{"formula": "InGaAlAs3", "sg": "P3m1, No. 156", "case": "on the lattice of InGaAlP3", "xc": "HSE06@PBE", "calculated energy gap [eV]": 1.32}
{"formula": "Ti8C5", "sg": "R-3m, No. 166", "xc": "DFT (PBE)", "ΔEf [eV per atom]": -0.79}
{"formula": "HfSnO4", "sg": "I41/amd, No. 141", "xc": "DFT (PBE)", "remark": "without LO-TO splitting", "highest Γ-point phonon frequency [cm⁻¹]": 814}
{"formula": "PtNiGeSi", "sg": "Pmn21, No. 31", "xc": "DFT (PBE)", "density of states N(E) averaged over approximately EF ± 0.2 eV [states/eV per atom]": 0.316}
{"formula": "MgZnBi4O12", "sg": "Pm, No. 6", "case": "+0.8% biaxial strain in the (001) plane", "xc": "DFT (PBEsol)", "volume [Å³/atom]": 13.5}
{"formula": "Ta3VS10", "sg": "Pmm2, No. 25", "case": "at 2 GPa", "xc": "optB88-vdW", "density of states N(E) averaged over approximately EF ± 0.4 eV [states/eV per atom]": 0.459}
{"formula": "CrMoO6", "case": "free-standing 2D crystal, -0.5% biaxial strain in its plane", "xc": "HSE06 hybrid DFT", "remark": "doubtful", "valence band maximum below the vacuum level [eV]": 9.77}
{"formula": "LiCaCuAl", "sg": "F-43m", "case": "on the lattice of LiCaAgAl", "xc": "DFT (PBEsol)", "density of states N(E) averaged over approximately EF ± 0.2 eV [states/eV per atom]": 0.616, "mean Fermi velocity ⟨vF⟩ [10⁵ m/s]": 4.252}
{"formula": "ordered Ta0.5Nb0.5N", "sg": "C2/m, No. 12", "case": "-2.4% uniaxial strain along [100]", "xc": "DFT (PBE)", "volume [Å³/atom]": 10.8}
{"formula": "Ti3V3Al2C4", "sg": "P-3m1", "xc": "SevenNet-l3i5 (machine-learned potential)", "ΔEf [eV per atom]": -0.67}
{"formula": "Sc4YN5", "sg": "I4/mmm, No. 139", "xc": "PET-OMAD-S (machine-learned potential)", "bulk modulus [GPa]": 191}
{"formula": "ZrTi2O6", "sg": "C222", "xc": "rigid-ion Morse (force field)", "volume [Å³/atom]": 21.8}
{"formula": "BaSrCd4As4", "sg": "P-3m1, No. 164", "xc": "GLLB-SC", "calculated energy gap [eV]": 0.72}
{"formula": "CaMnFeBi2", "sg": "I-4m2, No. 119", "xc": "PET-OMat-S (machine-learned potential)", "lowest Γ-point phonon frequency excluding acoustic modes (imaginary reported as negative) [cm⁻¹]": 60.93}
{"formula": "Zr2CN", "sg": "P4/mmm", "case": "-3% uniaxial strain along [001]", "xc": "DFT (PBEsol)", "⟨ε⊥⟩ [%]": 0.546}
{"formula": "NaYIr5Au5", "sg": "Cmm2, No. 35", "xc": "DFT (PBEsol)", "density of states N(E) averaged over approximately EF ± 0.4 eV [states/eV per atom]": 0.704}
{"formula": "ordered Sn0.25Ge1.75C", "sg": "Cm, No. 8", "xc": "DFT (PBEsol)", "average distance from the C site to its 4 nearest neighbors [angstrom]": 2.006}
{"formula": "SOD-magnesium oxide", "observed": "MgO (Fm-3m): band gap 7.67 eV (ground-state structure, not zinc-blende)", "xc": "HSE06@PBE", "calculated energy gap [eV]": 4.58}
{"formula": "octalithium plumbate", "sg": "R-3, No. 148", "observed": "volume 9.24 Å³/atom (diffraction)", "xc": "DFT (PBEsol)", "volume [Å³/atom]": 9.2}
{"formula": "SbTaP2I2", "sg": "P-6m2, No. 187", "case": "at 0.5 GPa", "xc": "PBE+D3(BJ)", "calculated energy gap [eV]": 0.00}
{"formula": "Ti2Rh", "sg": "I4/mcm", "xc": "optB88-vdW", "ΔEf [eV per atom]": -0.46}
{"formula": "SiRu", "sg": "R-3m", "xc": "LAK", "density of states N(E) averaged over approximately EF ± 0.2 eV [states/eV per atom]": 0.482, "mean Fermi velocity ⟨vF⟩ [10⁵ m/s]": 6.845}
{"formula": "tetragonal perovskite strontium stannate", "observed": "SrSnO3 (Pnma): band gap 4.1 eV", "xc": "DFT (PBE)", "calculated energy gap [eV]": 1.53}
{"formula": "Zn7S4Se3", "sg": "R3m, No. 160", "case": "+0.75% biaxial strain in the (0001) plane", "xc": "DFT (PBEsol)", "energy relative to the unstrained structure [meV per atom]": 0.870, "⟨σ∥⟩ (tension positive) [GPa]": 1.012}